Ti$_2$CSn MAX phase by DFT-PBEsol -> phonon-limited resistivity at 300 K 13 μΩ cm
wurtzite BeO (space group P63mc) by DFT-PBEsol -> shear modulus (Hill average) 154.1 GPa, Young's modulus (Hill average) 374.6 GPa, elastic constant C11 437.8 GPa, elastic constant C12 127.3 GPa, elastic constant C13 91.18 GPa; vs experimental value: shear modulus = 165 GPa (polycrystal, 293 K), Young's modulus = 350 GPa (wurtzite, ceramic), C11 = 460 GPa (from X-ray data), C12 = 126.5 GPa (bromellite, single crystal), C13 = 88.4 GPa (bromellite, single crystal)
CuAl (space group Pmma) by DFT (LDA) -> density of states within about 0.2 eV of the Fermi level 0.193 states/eV per atom
MoSiC2 (space group R3m) by DFT-PBEsol -> lowest optical phonon at the zone centre (negative if imaginary) 135.5 cm⁻¹